Computed values

Formula; Space group; System; observed; Functional; Average volume per atom [A^3/atom]
RuCoSi2; P21; -; -; PBEsol; 11.9
hexagonal tungsten carbide; P6̄m2, no. 187; -; volume = 10.38 Å³/atom (diffraction); r²SCAN; 10.4
La₂MgO₆W; R3̄, no. 148; +1.2% (112̄0) biaxial strain; -; PBE; 12.9
ordered TlCl₀.₇₅Br₀.₂₅; Pmmm, no. 47; -; -; PBE; 30.9